crystal, symmetry, case, theory, V/N [Å3/atom], expt.
trigonal Ta2SrBa3O9, No. 164, (10-10)-plane biaxial strain: +2.4%, TM, 16.1, unstrained Ta2SrBa3O9 (P63/mmc): volume 16.34 Å³/atom (diffraction)
orthorhombic PbMg3Se4, No. 47, -, PET-OMat-S (machine-learned potential), 23.5, -